Simulation summary

When BaCaZr2O6 (space group P4/mmm) is calculated with DFT (PBEsol), the ΔEf is -3.32 eV per atom.
When PbTiO3 (space group I4/mcm) is calculated with DFT (PBEsol) (remark: doubtful: it includes the strain energy of another functional's geometry), the ΔEf is -2.34 eV per atom. In experiments on PbTiO3 (P4mm), the formation enthalpy is -1191 kJ/mol (single crystal, 298 K, Knudsen effusion mass spectrometry with DSC heat capacities).
When Hf2TiC3 (space group I4/mmm) is calculated with DFT (PBE), the ΔEf is -0.92 eV per atom.
We ran DFT (PBE) on Ru4GeSi3 (space group R3) and found that its ΔEf is -0.52 eV per atom.
When K6NbVSe8 (space group R3) is calculated with PET-MAD-S 1.6 (machine-learned potential), the ΔEf is -1.30 eV per atom.
When Ga2CS (space group P3m1) is calculated with DFT (PBEsol), the ΔEf is -0.06 eV per atom.
When Ni5Au8Ag2 (space group Pnnm) is calculated with DFT (PBE), the ΔEf is 0.09 eV per atom.
When NiMnSb (space group I-4m2) is calculated with WC (remark: not the ground state; doubtful: it includes the strain energy of another functional's geometry), the ΔEf is -0.04 eV per atom.
When CoPt3SiGe3 (space group Pm) is calculated with MACE-MPA-0 (machine-learned potential), the ΔEf is -0.48 eV per atom.
When La2CoIn5Ga5 (space group I-4m2) is calculated with DFT (PBE), the ΔEf is -0.27 eV per atom.
When ZrNi2 (space group Fd-3m) is calculated with MACE-MPA-0 (machine-learned potential), the ΔEf is -0.41 eV per atom.
When Sn2SSe3 (space group P-3m1) is calculated with DFT-LDA (remark: doubtful: it includes the strain energy of another functional's geometry), the ΔEf is -0.19 eV per atom.
When NbSi3C2Ge2 (space group P3m1) is calculated with DFT-LDA, the ΔEf is 0.17 eV per atom.
We ran DFT-LDA on As2Sb2Se3Te3 (space group C2/m) and found that its ΔEf is -0.06 eV per atom.
We ran DFT-LDA on MAX-phase Cr2AlC (remark: doubtful: it includes the strain energy of another functional's geometry) and found that its ΔEf is -0.23 eV per atom.
When TiVO4 (space group Pmn2_1) is calculated with DFT-LDA (remark: doubtful: it includes the strain energy of another functional's geometry), the ΔEf is -3.03 eV per atom.